DFT results

formula	space group	system	method	remark	result	expt.
In<sub>2</sub>GaAlAs<sub>4</sub>	I-4, No. 82	-	r²SCAN	-	atomic volume 25.4 Å^3/atom	-
Pb<sub>4</sub>Cd<sub>2</sub>Se<sub>3</sub>STe<sub>2</sub>	Cm, No. 8	-	MACE-MPA-0 (machine-learned potential)	-	atomic volume 29.1 Å^3/atom	-
LiNbRhGa	F-43m, No. 216	-	PET-MAD-S 1.6+D3(BJ) (machine-learned potential)	without LO-TO splitting	highest-frequency Γ mode without LO–TO splitting 406 1/cm	-
ZrPtSn	F-43m, No. 216	-	HSEsol	-	theoretical energy gap 1.29 eV	-
LaCoAl<sub>5</sub>	P4/mmm, No. 123	external pressure of 6 GPa	r²SCAN+rVV10	-	atomic volume 17.2 Å^3/atom	-
SnZn3SeTe3	R3m	-	GGA-PBEsol	-	formation energy from the elements -0.22 eV atom⁻¹	-
AgPdCuSn	I-4m2, No. 119	-	vdW-DF2	-	bulk resistivity × MFP, basal plane 10.59 10⁻¹⁶ Ω m²; bulk resistivity × MFP, c direction 10.28 10⁻¹⁶ Ω m²	-
ζ′-Au<sub>5</sub>Sn	-	uniaxial strain ∥ [0001]: +1.5%, transverse dimensions constant	GGA-PBEsol	doubtful: the k-mesh, or the interpolation on it, may be too coarse	energy relative to the unstrained structure 2.471 meV/atom; uniaxial stress (tension positive) 2.931 GPa	-
Na<sub>2</sub>LiMoF<sub>6</sub>	Fm-3m, No. 225	-	HSE	-	maximum atom-resolved spin moment 1.947 μB	-
Cu3SbS4	P-43m	+2.4% uniaxial strain along [111], other dimensions held	PET-OMat-S (machine-learned potential)	without LO-TO splitting	highest-frequency Γ mode without LO–TO splitting 279 1/cm	Cu3SbS4 (I-42m): highest zone-centre phonon = 340 cm⁻¹ (nanostructure, micro-Raman)
Na<sub>5</sub>CuSbAs	R3m, No. 160	-	mBJ	-	directionally averaged hole effective mass (harmonic mean) 0.686 m₀	-
Ta3CrMo2	P4/mmm	on the lattice of Ta3WMo2	HSE	-	mean density of states in a window of roughly ±0.2 eV centred on E<sub>F</sub> 0.743 states/eV per atom	-
V<sub>3</sub>GaO<sub>8</sub>	Cm, No. 8	under uniaxial strain of -2.4% in the [010] direction	PBEsol+DMFT	-	max. long-lived d moment (PM state) 1.049 μB; instantaneous d-shell moment (maximum over sites) 1.722 μB	-
AlN	Fm-3m	+1% biaxial strain in the (001) plane, other dimensions held	PET-OMat-S (machine-learned potential)	-	energy relative to the unstrained structure 2.803 meV/atom; ⟨σ<sub>∥</sub>⟩ (tension positive) 5.264 GPa	-
SrV<sub>2</sub>O<sub>6</sub>	C2/m, No. 12	external pressure of 2 GPa	DD-r²SCANH	-	theoretical direct gap E<sub>g</sub>,dir 4.747 eV	-
K2Ba2AsP	P-4m2	-	GGA-PBEsol	-	formation energy from the elements -0.73 eV atom⁻¹	-
AgGeP2	I-42d	-	r²SCAN+SOC	-	mean density of states in a window of roughly ±0.2 eV centred on E<sub>F</sub> 0.520 states/eV per atom	-
SrSc2O4	Ama2	+0.5% biaxial strain in the (010) plane	rigid-ion Morse (force field)	-	atomic volume 18.4 Å^3/atom	-
Ru2CuAl3	P4/mmm	-	OFR2	-	atomic volume 13.1 Å^3/atom	-
Ca<sub>2</sub>AuCuP<sub>2</sub>	P-6m2, No. 187	(10-10)-plane biaxial strain: +1%	SevenNet-0 (machine-learned potential)	-	energy relative to the unstrained structure 1.047 meV/atom; ⟨σ<sub>∥</sub>⟩ (tension positive) 0.827 GPa	-
Cs<sub>2</sub>SnCl<sub>4</sub>I<sub>2</sub>	I4/mmm, No. 139	-	LDA	-	directionally averaged hole effective mass (harmonic mean) 0.928 m₀	-
Zr<sub>3</sub>CuZn<sub>2</sub>	P4mm, No. 99	-	GGA-PBEsol	without LO-TO splitting	highest-frequency Γ mode without LO–TO splitting 192 1/cm	-
3R-MoSe<sub>2</sub>	-	-	rVV10	-	atomic volume 21.3 Å^3/atom	-
Ti<sub>8</sub>PbGe<sub>3</sub>	Imm2, No. 44	-	GGA-PBEsol	-	mean density of states in a window of roughly ±0.4 eV centred on E<sub>F</sub> 0.848 states/eV per atom; ΔH<sub>mix</sub> relative to Ti<sub>2</sub>Ge (P63/mmc) and Ti<sub>2</sub>Pb (P63/mmc) 22.34 meV/atom	-
LaAg<sub>2</sub>Al<sub>2</sub>	I4/mmm, No. 139	-	r²SCAN	-	formation energy from the elements -0.38 eV atom⁻¹	-
BaHfSb<sub>2</sub>	R-3m, No. 166	lattice parameters set to BaHfAs<sub>2</sub> values	r²SCAN	-	mean nearest-neighbour (NN) spacing 2.904 Å; ⟨d<sub>NN</sub>⟩ (Sb site, 3-fold coordination) 2.808 Å	-
Si5C	P-6m2	-	PET-OMAD-S (machine-learned potential)	-	atomic volume 16.5 Å^3/atom	-
ZnZrRuRh	F-43m, No. 216	-	GGA-PBEsol	-	Debye temperature from elastic wave velocities 367.7 K	-
BaSrMg2SiGe	Imm2	-	r²SCAN	-	atomic volume 27.4 Å^3/atom	-
Zn5SSe4	I-4	-	r²SCAN	without LO-TO splitting	highest-frequency Γ mode without LO–TO splitting 298 1/cm	-
In2GaAlO6	P-6m2	at 10 GPa	r²SCAN	-	lowest optical phonon frequency at Γ (imaginary shown as negative) 93.96 1/cm; c-axis lattice thermal conductivity at 300 K 30.70 W/m·K	-
Zr<sub>4</sub>GaGeC<sub>2</sub>	P-6m2, No. 187	lattice parameters set to Zr<sub>4</sub>GaSnC<sub>2</sub> values	GGA-PBEsol	-	theoretical energy gap 0.00 eV	-